## ordered CdS0.75Se0.25 in P3m1, trigonal, at 2 GPa
GGA-PBE results
a-axis lattice constant: 4.190 Å
c: 13.67 Å
density: 4.994 g cm⁻³
⟨d_NN⟩: 2.551 Å
minimum first-shell coordination distance d_min of S: 2.536 Å
largest S–ligand distance in the first coordination shell: 2.548 Å

## Ti2CS2 in I4/mmm, tetragonal, keeping the Hf2CS2 lattice
r2SCAN+D3(BJ) results
⟨d_NN⟩: 2.345 Å
mean distance d_avg of the 2 nearest atoms from the Ti site: 2.162 Å

## ZnCdNI in R3m, rhombohedral
PET-OMat-S (machine-learned potential) results
elastic modulus C11: 99.74 GPa
elastic modulus C12: 45.05 GPa
elastic modulus C13: 12.91 GPa
elastic modulus C33: 36.03 GPa
elastic modulus C44: -29.47 GPa

## InBSb2 in R3m, rhombohedral
MACE-MPA-0 (machine-learned potential) results
bulk modulus: 39 GPa

## PbSe, two-dimensional crystal, keeping the SnSe lattice
GGA-PBE results
remark: doubtful: a control may not isolate what it is meant to, or may not be quite as described
lowest optical phonon frequency at Γ (imaginary shown as negative): 37.76 cm-1

## Hf2CaBaO6 in P4/mmm, tetragonal
SevenNet-l3i5 (machine-learned potential) results
remark: without LO-TO splitting
maximum zone-center phonon frequency (no LO-TO splitting): 779 cm-1

## Ag3Sb in Pmm2, orthorhombic, uniaxial strain ε = +2% along [001]
r2SCAN+rVV10 results
remark: doubtful
strain energy: 0.965 meV atom⁻¹

## hexagonal La2O3 in P-3m1
WC results
lowest optical phonon frequency at Γ (imaginary shown as negative): 110.2 cm-1

## SnCdS2 in P4/nmm, tetragonal
r2SCAN meta-GGA results
DOS within ~0.2 eV of E_F: 0.170 states/eV per atom

## NbWS4 in P-6m2
r2SCAN+D3(BJ)-ATM results
volume: 18.9 Å^3/atom

## Ga4I7 in R-3m, rhombohedral, keeping the Ga4Br7 lattice
DFT-LDA results
harmonic mean of the directional hole effective masses: 0.694 mₑ

## TiRu in Pm-3m, cubic, keeping the RuAl lattice
LDA+SOC results
calculated band gap: 0.00 eV
lab value: unstrained TiRu (B2, Pm-3m): band gap 0 eV (a metal, no gap)

## LaY2ScO6 in R3
AM05 results
calculated band gap: 4.29 eV

## Ga4TeSe2S in P3m1, trigonal
PET-OMat-S+D3(BJ) (machine-learned potential) results
remark: without LO-TO splitting
maximum zone-center phonon frequency (no LO-TO splitting): 307 cm-1

## B1 GaAs
r2SCAN meta-GGA results
volume: 18.9 Å^3/atom
lab value: GaAs (F-43m): volume 22.59 Å³/atom (diffraction)

## HfAg5Sn2 in Pmm2, -1% biaxial strain in the (100) plane
PET-OMat-S (machine-learned potential) results
strain energy: 1.634 meV atom⁻¹
mean in-plane stress (negative in compression): -1.349 GPa